According to B1WC, LiGaS2 [I-42d, no. 122] has a theoretical min. direct gap of 4.102 eV. When LiGaS2 (orthorhombic Pna21) is measured, the band gap is 4.15 eV (single crystal, optical absorption). At the HSE06 level, ordered BaSe0.8Te0.2 [Immm, no. 71] shows a theoretical min. direct gap of 2.668 eV, a directionally averaged hole effective mass (harmonic mean) of 0.520 m₀, a G_VRH of 21.37 GPa, a modulus of elasticity (Hill average) of 53.52 GPa, a Poisson's ratio νH in the Hill approximation of 0.252 and a longitudinal wave speed cL in a polycrystal of 3.611 km s⁻¹. At the vdW-DF3-opt2 level, ordered MgS0.5Te0.5 [I-42d, no. 122] (at 2 GPa) shows a theoretical min. direct gap of 2.582 eV. At the GW (G0W0 from PBE) level, Sr2CaSe3 [P-3m1, no. 164] shows a theoretical min. direct gap of 4.277 eV.